Task: estimate the PBE+D3(BJ) result for ScB5P6 (space group P-62m, #189).
Answer: average volume per atom 15.5 Å³ per atom

Q: What does GFN1-xTB (tight binding) give for GeSi2N4 (space group Pm, #6) (under biaxial strain of +1% in the (100) plane)?
A: The calculated E_g (direct) is 4.068 eV.

Task: estimate the DFT-PBEsol result for ordered Mg0.5Zn0.5O (space group Pmn2_1, #31) (under biaxial strain of +1% in the (001) plane) (remark: without LO-TO splitting).
Answer: highest optical phonon frequency at Γ 577 cm-1

Task: estimate the PBE+D3(BJ) result for GaTaSe4 (space group P2/m, #10) (uniaxial strain ∥ [001]: +3%).
Answer: average volume per atom 22.8 Å³ per atom

Task: estimate the DFT-PBE result for NbMoGe2Si2 (space group Pm, #6) (under biaxial strain of +1.5% in the (001) plane).
Answer: average volume per atom 16.1 Å³ per atom

Q: What does mBJ give for LuScO3 (space group P3m1)?
A: The direction-averaged hole mass m_h (harmonic mean) is 0.985 m_0.

Q: What does DFT-HSE06 give for Ba2ScNbO6 (space group Pmm2, #25)?
A: The calculated E_g (direct) is 2.482 eV.

Q: What does PBE+D3(BJ) give for ZrCl3 (space group P6_3/mcm, #193) (under biaxial strain of +2% in the (11-20) plane)?
A: The average volume per atom is 26.9 Å³ per atom.
Experiment gives unstrained ZrCl3 (C2/m) a volume of 40.84 Å³/atom (diffraction).

Task: estimate the GLLB-SC result for YInGa4Al2N8 (space group Pm, #6) (uniaxial strain ∥ [100]: -2.4%).
Answer: electron effective mass m* 0.23 m_0

Q: What does PW91 give for γ-TiCu (P = 10 GPa)?
A: The density of states within about 0.2 eV of the Fermi energy is 0.564 states/eV per atom and the mean Fermi velocity ⟨v_F⟩ is 4.062 10⁵ m/s.

Q: What does DFT-PBEsol give for YScInN3 (space group I4mm)?
A: The elastic Debye temperature θ_D is 589.1 K.

Q: What does PET-MAD-S 1.6 (machine-learned potential) give for tetragonal SiS2 (space group I-42d)?
A: The average volume per atom is 22.4 Å³ per atom.
Experiment gives it a volume of 21.34 Å³/atom (diffraction).

Task: estimate the PET-OMAD-S (machine-learned potential) result for ordered Ga0.25Al0.75N (space group P-43m, #215) (under biaxial strain of +1% in the (001) plane).
Answer: average volume per atom 10.8 Å³ per atom

Task: estimate the rev-vdW-DF2 result for CuBiH4 (space group Cmmm, #65) (P = 8 GPa).
Answer: unit cell dimension a 5.990 angstrom, lattice constant b 6.594 angstrom, c-axis lattice parameter 3.044 angstrom, crystallographic density D_x 7.640 g/cm^3, average nearest-neighbor distance 1.730 angstrom and distance from copper to the closest atom in its first coordination shell 1.583 angstrom

Task: estimate the DFT-PBE result for BaCd3S4 (space group Pm-3m, #221).
Answer: arithmetic mean of the Voigt and Reuss shear moduli 22.31 GPa, Young's modulus (Voigt–Reuss–Hill average) 58.86 GPa, elastic stiffness constant C11 86.51 GPa, elastic stiffness constant C12 38.25 GPa and elastic stiffness constant C44 21.17 GPa

Q: What does DFT-PBE give for Si8C7Ge (space group Pm, #6) (uniaxial strain ∥ [001]: +2.4%)?
A: The density of states within about 0.4 eV of the Fermi energy is 0.080 states/eV per atom, the E_strained − E_unstrained is 7.043 meV atom⁻¹ and the uniaxial tensile stress (negative in compression) is 8.383 GPa.

Q: What does DFT-PBE give for ordered Ba0.5Sr0.5TiO3 (space group R3m, #160)?
A: The calculated E_g (direct) is 2.413 eV.
Experimentally, Ba0.5Sr0.5TiO3 (alloy, Pm-3m) has a smallest direct gap of 3.96 eV (film, optical transmittance).

Q: What does DFT (LDA) give for SnSiO4 (space group P2) (+2.4% biaxial strain in the (010) plane, other dimensions held)?
A: The calculated bandgap energy is 1.96 eV.

Q: What does DFT-PBEsol give for HfO2 (space group P4_2/nmc, #137) (remark: doubtful: it includes the strain energy of another functional's geometry)?
A: The formation energy is -3.63 eV atom⁻¹.
In the lab, HfO2 (monoclinic, P21/c) shows a formation enthalpy of -1144 kJ/mol.

Q: What does PET-OMAD-S (machine-learned potential) give for alpha-Zr (remark: without LO-TO splitting)?
A: The highest optical phonon frequency at Γ is 161 cm-1.

Task: estimate the DFT-PBE result for ZnPbSn2O6 (space group Cm, #8).
Answer: formation energy -1.44 eV atom⁻¹

Q: What does DFT (LDA) give for MnAl (space group Pm-3m, #221) (lattice fixed to that of MnFe)?
A: The density of states within about 0.2 eV of the Fermi energy is 1.062 states/eV per atom, the mean Fermi velocity ⟨v_F⟩ is 3.091 10⁵ m/s, the spin polarization near the Fermi level is -74.11 %, the elastic stiffness constant C11 is 314.1 GPa, the elastic stiffness constant C12 is 326.7 GPa and the elastic stiffness constant C44 is 193.8 GPa.

Q: What does DFT-r2SCAN give for cristobalite-type BPO4 (space group I-4) (-1.5% uniaxial strain along [110], other dimensions held) (remark: without LO-TO splitting)?
A: The highest optical phonon frequency at Γ is 1126 cm-1.

Task: estimate the DFT-HSE06 result for CaHf2O5 (space group Cmcm).
Answer: calculated bandgap energy 6.46 eV